Crystal  Symmetry  Method  Result  measured
eta-AuSn4  Ccce  PBEsol + SOC  resistivity ρa at room temperature 28 μΩ·cm; resistivity ρb at room temperature 32 μΩ·cm; ρc(300 K) 32 μΩ·cm  -
Y3NiPt2Zn3  P-62m, no. 189  r2SCAN  resistivity ρa at room temperature 68 μΩ·cm; ρc(300 K) 27 μΩ·cm  -
CdI2-type TiTe2  -  PBEsol + SOC  resistivity ρa at room temperature 39 μΩ·cm; ρc(300 K) 94 μΩ·cm  resistivity 439 μΩ cm (single crystal, 295 K)
Ca2Ni7P4  Pmn21  PBEsol  resistivity ρa at room temperature 46 μΩ·cm; resistivity ρb at room temperature 130 μΩ·cm; ρc(300 K) 190 μΩ·cm  -
ThRhSn  P-62m, no. 189  PBEsol + SOC  resistivity ρa at room temperature 69 μΩ·cm; ρc(300 K) 27 μΩ·cm  -
LaSn  Cmcm, no. 63  PBEsol + SOC  resistivity ρa at room temperature 160 μΩ·cm; resistivity ρb at room temperature 60 μΩ·cm; ρc(300 K) 28 μΩ·cm  -
SrPdIn2  Cmcm, no. 63  r2SCAN  resistivity ρa at room temperature 23 μΩ·cm; resistivity ρb at room temperature 28 μΩ·cm; ρc(300 K) 16 μΩ·cm  -
Cu3Si  Pmmn  r2SCAN  resistivity ρa at room temperature 5.0 μΩ·cm; resistivity ρb at room temperature 6.4 μΩ·cm; ρc(300 K) 7.8 μΩ·cm  Cu3Si (phase not stated): resistivity 53 μΩ cm (film, 293 K)
Y2Ni2Sn  Immm, no. 71  r2SCAN  resistivity ρa at room temperature 29 μΩ·cm; resistivity ρb at room temperature 57 μΩ·cm; ρc(300 K) 35 μΩ·cm  -
Y2RuAl4Ge2  I4/mmm, no. 139  r2SCAN  resistivity ρa at room temperature 31 μΩ·cm; ρc(300 K) 57 μΩ·cm  -
LaPtGe  I41md, no. 109  r2SCAN  resistivity ρa at room temperature 120 μΩ·cm; ρc(300 K) 130 μΩ·cm  -
V2B3  Cmcm, no. 63  r2SCAN  resistivity ρa at room temperature 13 μΩ·cm; resistivity ρb at room temperature 17 μΩ·cm; ρc(300 K) 11 μΩ·cm  -
LiRuSn4  I4/mcm, no. 140  r2SCAN  resistivity ρa at room temperature 59 μΩ·cm; ρc(300 K) 22 μΩ·cm  -
LaPd2Si2  I4/mmm, no. 139  r2SCAN  resistivity ρa at room temperature 25 μΩ·cm; ρc(300 K) 11 μΩ·cm  -
Sc5MgZn6  Immm, no. 71  r2SCAN  resistivity ρa at room temperature 30 μΩ·cm; resistivity ρb at room temperature 45 μΩ·cm; ρc(300 K) 29 μΩ·cm  -
CrPdPt2  P4/mmm, no. 123  PBEsol  resistivity ρa at room temperature 17 μΩ·cm; ρc(300 K) 18 μΩ·cm  -
Hf5MnZn4  P4/mmm  r2SCAN  resistivity ρa at room temperature 24 μΩ·cm; ρc(300 K) 110 μΩ·cm  -
SrPd5Ge2  Immm, no. 71  r2SCAN  resistivity ρa at room temperature 39 μΩ·cm; resistivity ρb at room temperature 12 μΩ·cm; ρc(300 K) 38 μΩ·cm  -
HfCuGe2  P4/nmm, no. 129  r2SCAN  resistivity ρa at room temperature 18 μΩ·cm; ρc(300 K) 36 μΩ·cm  -
MgTa3Ru4  I4/mmm, no. 139  PBEsol + SOC  resistivity ρa at room temperature 39 μΩ·cm; ρc(300 K) 71 μΩ·cm  -
Y3HfN4  Cmmm, no. 65  PBEsol + SOC  resistivity ρa at room temperature 14 μΩ·cm; resistivity ρb at room temperature 15 μΩ·cm; ρc(300 K) 14 μΩ·cm  -
GdScGe  I4/mmm  PBEsol  resistivity ρa at room temperature 56 μΩ·cm; ρc(300 K) 240 μΩ·cm  -
InSnSb  P3m1, no. 156  PBEsol + SOC  resistivity ρa at room temperature 20 μΩ·cm; ρc(300 K) 18 μΩ·cm  -
TiTa5Ir2  P-4m2  PBEsol + SOC  resistivity ρa at room temperature 28 μΩ·cm; ρc(300 K) 24 μΩ·cm  -